PdAu₄Be₅ in P4/mmm by r²SCAN -> r2SCAN logarithmically averaged phonon energy ħω_log 12.7 meV, λ_L (clean limit, r2SCAN) 30 nm, r2SCAN superconducting coherence length in the clean limit 305 nm, Fermi-surface variation of the superconducting energy gap Δ calculated with r2SCAN 29 %, r2SCAN product λ⟨ω²⟩ of EPC constant and mean square phonon frequency 360 meV²
Tl₂CuCdScTe₄ in R3m, temperature: 600, bands: hse06, doping: 19 by Boltzmann transport at a constant relaxation time (r2SCAN's bands fitted to HSE06's, with spin-orbit coupling) -> Seebeck coefficient at 600 K and a hole concentration of 10¹⁹ cm⁻³ in the constant relaxation time approximation 322 μV/K, m*_cond (10¹⁹ holes/cm³, 600 K) 0.49 m₀, Fermi surface complexity factor at a hole concentration of 10¹⁹ cm⁻³ and 600 K 1.4, p-type PF_max (600 K, τ = 10 fs) 10.9 μW/(cm K²), (S²σ)_max for hole doping along the highest-PF axis (CRTA, τ = 10 fs, T = 600 K) 14.1 μW/(cm K²), ratio of the maximum p-type power factor along the best axis to the worst-axis power factor at the same carrier concentration and 600 K 2.9
Hf₄CN₂ in C2/m by r²SCAN -> bulk elastic modulus 220 GPa
cubic Y₂O₃, temperature: 300 by HSE -> largest principal value of the lattice thermal conductivity tensor at 300 K (HSE06, phonon BTE) 12.93 W m-1 K-1, directionally averaged lattice thermal conductivity κ_L of the isotopically pure crystal at 300 K from the HSE06 phonon BTE 13.02 W m-1 K-1, relative weight of the four-phonon channel in the scattering of phonons that carry heat, from HSE06-based Boltzmann transport at 300 K 2.0 %, phonon MFP at 50% of cumulative κ_L at 300 K from the HSE06 Boltzmann transport equation 126.2 nm, κ_L along a at 300 K (HSE06, BTE) 12.93 W m-1 K-1, κ_L along b at 300 K (BTE, HSE06) 12.93 W m-1 K-1; vs lab value: thermal conductivity 13.6 W/(m K) (bixbyite, 298 K)
Ti₃CrC₄ in P6₃/mmc by r²SCAN -> volumetric mass density 5.26 g cm⁻³, cohesive energy per atom 6.72 eV per atom, DOS at E_F 0.079 per eV per atom
SnO2 in C2/m by r²SCAN -> shear modulus G 69 GPa, modulus of elasticity in tension 182 GPa; vs lab value: SnO2 (P42/mnm): shear modulus 101 GPa (single crystal, Voigt-Reuss-Hill average of ultrasonic elastic constants), Young's modulus 236 GPa (298 K)
Na2TiCl6 in P-3m1 by r2SCAN+rVV10 -> dn_avg/dP 31.52 10⁻³ per GPa, stress-optical constant C_max 26.11 per TPa, maximum M_2 (longitudinal acoustic mode) 38.75 10⁻¹⁵ s³/kg, max. Brillouin FOM (n⁷p²/ρv) 531 10⁻⁹ m² s/kg
HfSn2O4 in P42/mbc by r2SCAN+rVV10 -> magnetization M 0.00 Bohr magnetons per atom